Crystal	Symmetry	System	Method	Remark	Result	measured
intermetallic LaCu2Ga2	P4/nmm	on the lattice of SrCu2Ga2	HSE12	-	density of states N(E) averaged over approximately EF ± 0.2 eV 0.466 states/eV per atom	-
beta-NbPt3	-	at 10 GPa	DFT (r2SCAN)	-	distance from Nb to its farthest first-shell neighbor 2.822 Å; volume change -3.304 %	-
CrAg3	I4/mmm	-	hybrid DFT (HSE06)	-	net magnetization 0.00 Bohr magnetons per atom	-
intermetallic TiNiCuAl	P-3m1	-	DFT (PBEsol)	-	formation enthalpy -0.44 eV atom⁻¹	-
YVNO	P4/mmm	-	mTASK	-	net magnetization 0.00 Bohr magnetons per atom	-
I2Br	C2	-1% uniaxial strain along [100]	DD-r2SCANH	doubtful: differences from other cells or methods may come from unequal k-meshes, smearings or other settings	computed VBM–CBM gap 2.17 eV	-
intermetallic Ag2AuIn	P4/mmm	-	DFT (PBEsol)	without LO-TO splitting	maximum zone-center phonon frequency (no LO-TO splitting) 164 cm^-1	-
intermetallic Ti5NbCo6	Immm	-	DFT (r2SCAN)	-	lattice parameter a 4.045 Å; unit-cell edge length b 6.532 Å; c-axis lattice parameter 11.74 Å; mass density 7.345 g/cc; average nearest-neighbor distance ⟨dNN⟩ 2.496 Å	-
cubic Laves phase ScCo2	-	spins ferromagnetic	DFT (PBEsol)	-	net magnetization 0.49 Bohr magnetons per atom	-
strontium titanium boride SrTiB4	P6/mmm	-	RPA@r2SCAN	-	formation enthalpy -0.45 eV atom⁻¹	-
ordered InSe0.75S0.25	P3m1	-	r2SCAN+D3(BJ)	-	lattice parameter a 3.986 Å; c-axis lattice parameter 16.72 Å; mass density 5.257 g/cc; average nearest-neighbor distance ⟨dNN⟩ 2.614 Å	-
ZrO2	P42/nmc	-	SevenNet-0 (machine-learned potential)	-	energy relative to the Pca21 phase 18.33 meV/atom	-
intermetallic Co2Cu2Ni3	Cm	-	EAM (force field)	-	volume 11.2 Å³/atom	-
intermetallic Ta8Ru3Cd	P4/mmm	-	MACE-MPA-0 (machine-learned potential)	-	elastic stiffness constant C44 80.49 GPa; ν_VRH 0.381	-
ZnGeN2	R3m	-	DFT (PBEsol)	-	volume 11.6 Å³/atom	ZnGeN2 (Pna21): volume 11.40 Å³/atom (diffraction)
rubidium iridium sulfide RbIrS2	P-3m1	-	HISS	-	lowest q = 0 optical phonon frequency ν_opt (minus sign if imaginary) 72.34 cm^-1	-